{"compound": "GaTe", "space_group": "No. 166", "method": "r2SCAN+rVV10", "average volume per atom [Å³ per atom]": 30.4, "experiment": "GaTe (C2/m): volume = 29.94 Å³/atom (diffraction)"}